| formula | space group | functional | volume [Å³ per atom] | experimental value |
|---|---|---|---|---|
| SnSi₃C₄ | P4̄3m | DFT (PBEsol) | 11.7 | - |
| NaLaZr2O6 | I-42m | MACE-MPA-0+D3(BJ) (machine-learned potential) | 13.7 | - |
| carborundum | C2/m | non-SCC DFTB (tight binding) | 11.6 | SiC (24-layer polytype, R3m): volume 10.37 Å³/atom (diffraction) |
| Hf₄ZrCN₄ | Imm2 | r2SCAN meta-GGA | 11.8 | - |
| hexagonal gadolinium sesquioxide | - | PET-OMat-S (machine-learned potential) | 14.5 | Gd2O3 (Ia-3): volume 15.70 Å³/atom (diffraction) |
| Al₄AsP₂Sb | Cm | DFT (PBE) | 23.6 | - |
| SnPbSeTe | P4/nmm | DFT-LDA | 29.5 | - |
| TiCoNi₂Al₂ | P3m1 | DFT (PBE) | 12.4 | - |